Calculated properties

In2Co (P4/mmm, No. 123)
functional: PBEsol+DMFT
maximum long-time d-shell magnetic moment in the paramagnetic phase: 0.215 Bohr magnetons
maximum equal-time d-shell moment: 1.402 Bohr magnetons
quasiparticle mass enhancement 1/Z: 1.401

B19 TiAu (Pmma), -1% biaxial strain in the (100) plane
functional: PET-OMat-S (machine-learned potential)
lowest zone-center optical phonon frequency (negative if imaginary): 71.18 cm^-1

GaAu2Mn (Fm-3m, No. 225), uniaxially strained by +1.2% along [110]
functional: PBEsol
remark: without LO-TO splitting
maximum zone-center phonon frequency (no LO-TO splitting): 174 cm^-1

GaSbO3 (R3m, No. 160)
functional: mBJ
remark: doubtful
hole conductivity effective mass (directional harmonic mean): 1.886 m_e

YFe2Ga2C (P4/mmm)
functional: PET-OMat-S (machine-learned potential)
incompressibility: 150 GPa

MgGeTe2 (R-3m, No. 166)
functional: r2SCAN
calculated band gap Eg: 0.45 eV

CuRh2W (Pmmm, No. 47)
functional: AM05
enthalpy of formation: -0.13 eV atom⁻¹

RuPSe (P2_1/c, No. 14), constrained to the RuAsSe lattice
functional: HSE06
calculated lowest direct band-gap energy E_dir: 1.382 eV

CdNi2Pt3 (P4/mmm, No. 123)
functional: PET-OMat-S (machine-learned potential)
lowest zone-center optical phonon frequency (negative if imaginary): 59.23 cm^-1

TaNb3N4O4 (Cm)
functional: HSE06
remark: doubtful: it includes the strain energy of another functional's geometry
enthalpy of mixing ΔH_mix from the C2/m end members TaNO and NbNO: 5.103 meV atom⁻¹

Al5P2AsSb2 (R3m, No. 160)
functional: r2SCAN
lowest zone-center optical phonon frequency (negative if imaginary): 45.15 cm^-1

Pb5CdS6 (C2/m)
functional: r2SCAN0
calculated lowest direct band-gap energy E_dir: 2.274 eV

Nb3Sb (Pm-3n), at 4 GPa
functional: PBEsol
volume: 17.6 Å^3/atom
measured: Nb3Sb (Pm-3n) at ambient pressure: volume 18.19 Å³/atom (diffraction)

Cd3Pt2Sr (P6/mmm, No. 191)
functional: r2SCAN
enthalpy of formation: -0.52 eV atom⁻¹

In3Cu2 (P-3m1, No. 164)
functional: WC
remark: doubtful: it includes the strain energy of another functional's geometry
enthalpy of formation: 0.02 eV atom⁻¹

SbAlO3 (Pm-3m, No. 221)
functional: r2SCAN
volume: 10.3 Å^3/atom

MoWNbC3 (Cm, No. 8)
functional: PET-OMAD-S (machine-learned potential)
remark: without LO-TO splitting
maximum zone-center phonon frequency (no LO-TO splitting): 653 cm^-1

ordered Na0.5Li1.5O (P-4m2, No. 115)
functional: rMGGAC
electron band mass: 0.65 m_e

Li4AgCl5 (R3m), -1% uniaxial strain along [1-100]
functional: LDA
calculated band gap Eg: 2.51 eV

CuScMg2 (P4mm, No. 99)
functional: PBEsol
C33: 67.82 GPa
C44: 47.32 GPa
intraband plasma frequency ωp (isotropic average): 5.335 eV
Drude ħω_p (ab-plane component): 5.398 eV
intraband plasma energy for polarisation parallel to the c axis: 5.206 eV
direction-averaged ρλ: 11.39 10⁻¹⁶ Ω m²

Si3C (Imm2, No. 44)
functional: PBEsol
near-Fermi-level density of states (DOS, window half-width ≈ 0.2 eV): 0.190 states/eV per atom

CrTi5 (P-1, No. 2)
functional: OFR2
volume: 15.9 Å^3/atom

Mg2CdZn2O5 (R3m)
functional: MACE-MPA-0 (machine-learned potential)
volume: 13.2 Å^3/atom

antifluorite Li2S (Fm-3m, No. 225)
functional: r2SCAN
volume: 15.3 Å^3/atom
measured: volume 15.62 Å³/atom (diffraction)